Computed values

Task: estimate the hybrid DFT (HSE06) result for Sr2Fe2O5 (P4/mmm, #123) (spins ferromagnetic).
Answer: net spin moment 0.89 Bohr magnetons per atom

Task: estimate the r²SCAN+rVV10 result for NiPS3 (C2/m, #12).
Answer: net spin moment 0.00 Bohr magnetons per atom

Q: What does DFT (PBE) give for CuCoAl (Pmmm, #47) (on the lattice of CuRhAl)?
A: The net spin moment is 0.00 Bohr magnetons per atom.

Q: What does PBE+U give for Eu2NbC2 (P4_2/mnm, #136)?
A: The net spin moment is 2.98 Bohr magnetons per atom.

Task: estimate the DFT (PBEsol) result for monoclinic NaNiO2 (-2.4% biaxial strain in the (001) plane).
Answer: net spin moment 0.25 Bohr magnetons per atom

Task: estimate the DFT (PBE) result for Li2NiMn3O8 (R-3m) (remark: not the ground state; doubtful).
Answer: net spin moment 0.78 Bohr magnetons per atom
When LiNi0.5Mn1.5O4 (cation-ordered cubic spinel, P4332) is measured, the saturation moment per atom is 0.4571 μB (powder, 2 K, VSM magnetization isotherm).

Q: What does PBEsol+U give for CoO (I-4m2)?
A: The net spin moment is 0.00 Bohr magnetons per atom.

Task: estimate the B3LYP result for TiCrI6 (R3, #146).
Answer: net spin moment 0.50 Bohr magnetons per atom

Q: What does DFT (PBEsol) give for Fe2Ni5 (R-3m, #166) (-0.75% biaxial strain in the (11-20) plane)?
A: The net spin moment is 1.12 Bohr magnetons per atom.

Q: What does DFT (PBE) give for rutile VO2?
A: The net spin moment is 0.33 Bohr magnetons per atom.

Task: estimate the WC result for Hf2TiVO8 (P2/m).
Answer: net spin moment 0.08 Bohr magnetons per atom

Task: estimate the DFT (PBE) result for Sr2RhO4 (I4/mmm, #139) (at 6 GPa).
Answer: net spin moment 0.15 Bohr magnetons per atom

Q: What does PBE+U give for CaGd2Cu13Tl2 (R-3m, #166)?
A: The net spin moment is 0.83 Bohr magnetons per atom.

Task: estimate the DFT (PBE) result for Zr2MnNi3 (P6_3/mmc, #194).
Answer: net spin moment 0.00 Bohr magnetons per atom

Task: estimate the DFT (PBEsol) result for Mo4AlSe8 (F-43m).
Answer: net spin moment 0.07 Bohr magnetons per atom

Task: estimate the DFT (PBE) result for MgCuZn4O6 (P3m1, #156) (at 2 GPa).
Answer: net spin moment 0.04 Bohr magnetons per atom